Simulation summary

[r²SCAN] Sr5Ir6O18 (Im-3): volume-normalized absorption cross section of a small nanosphere in water (400–700 nm) = 7.7 μm²/μm³, volume-normalized absorption cross section of a small nanosphere in water (700–1350 nm) = 17 μm²/μm³
[r²SCAN] La2MgNi16 (R3m): average atomic basin volume of lanthanum from Bader analysis = 19.1 Å3, average atomic basin volume of magnesium from Bader analysis = 5.0 Å3, average atomic basin volume of nickel from Bader analysis = 12.7 Å3
[r²SCAN] Cs3YF6 (P21/c): atomic volume = 23.8 Å3/atom; vs lab value: Cs3YF6 (I4/mmm): volume = 23.21 Å³/atom (diffraction)
[r²SCAN+U] CdK2Np3O12 (#2): shortest Np–O distance = 1.86 Å, shortest Cd–O distance = 2.23 Å, shortest K–O distance = 2.81 Å